Calculated properties

Within DFT (r2SCAN), VNiAl (#63) is found to have a magnitude of the Ni quadrupole coupling constant of 8.13 MHz, a highest NQR transition frequency for Ni of 4.25 MHz, a V<sub>zz</sub>(Al) of 0.82 ×10²¹ V/m², a η<sub>Q</sub>(Al) of 0.99, a magnitude of the Al quadrupole coupling constant of 2.90 MHz and a highest NQR transition frequency for Al of 0.768 MHz. La<sub>3</sub>Pd<sub>4</sub>In<sub>7</sub> (#12) was studied in DFT (r2SCAN), where its K<sub>0</sub> equals 82 GPa. Within DFT (r2SCAN), Ti<sub>2</sub>AlSi<sub>3</sub> (#38) is found to have a color coordinate L* of 76, an a* of 1, a CIELAB yellow-blue coordinate b* of -1 and a C* of 1. In the lab, RbAuI3 (C2/m) shows a band gap of 1.11 eV (distorted double perovskite, monoclinic, powder absorption spectroscopy). Within hybrid DFT (HSE06), RbAuI<sub>3</sub> (#12) is found to have a calculated direct band gap of 0.94 eV, a calculated E<sub>g</sub>^SOC of 0.78 eV and a calculated direct band gap with SOC of 0.91 eV. Within r2SCAN+U, PbCd<sub>2</sub>MnO<sub>6</sub> (#14) is found to have a width of the fully spin-polarized energy window below the VBM of 0.02 eV and an energy of the other spin channel's band edge above the conduction band minimum of 0.33 eV. Within DFT (r2SCAN), Ba<sub>2</sub>Sr<sub>6</sub>RhIr (#225) is found to have a magnetic moment of 0.23 Bohr magnetons per atom. Within DFT (r2SCAN), Sc<sub>3</sub>Zr<sub>3</sub>TiN<sub>8</sub> (#166) is found to have an ε′(633 nm) of 7.0 and an imaginary part of the dielectric constant at a wavelength of 633 nm of 0.82. Within DFT (r2SCAN), Ca6ZnIn5 (Cmmm) is found to have a d<sub>NN</sub>(Ca–Zn) of 3.24 Å and a d<sub>NN</sub>(Ca–In) of 3.27 Å. TiCr<sub>2</sub>Co<sub>9</sub> (#160) was studied in DFT (r2SCAN), where its nearest-neighbour Co–Co distance equals 2.43 Å, its d<sub>NN</sub>(Cr–Co) equals 2.47 Å and its d<sub>NN</sub>(Ti–Co) equals 2.51 Å. C<sub>16</sub>H<sub>12</sub>Br<sub>2</sub>N<sub>4</sub>O<sub>2</sub> (#2) was studied in r2SCAN+rVV10, where its d<sub>NN</sub>(C–Br) equals 1.90 Å. Within DFT (r2SCAN), MgGa<sub>2</sub>Al<sub>6</sub> (#12) (remark: metallic, and in good metals electrons carry most of the heat) is found to have a bulk/shear modulus ratio of 2.68, a v<sub>l</sub> of 5.63 km s⁻¹, a shear wave velocity of 2.81 km s⁻¹, a Debye velocity of 3.15 km s⁻¹, a Debye temperature (Θ<sub>D</sub>) of 367 K and a glass limit of κ<sub>lat</sub> of 0.96 W/m-K. Within DFT (r2SCAN), Na<sub>2</sub>MnHfS<sub>4</sub> (#10) is found to have a cohesive energy E<sub>c</sub> including the spin-orbit interaction of 4.43 eV per atom.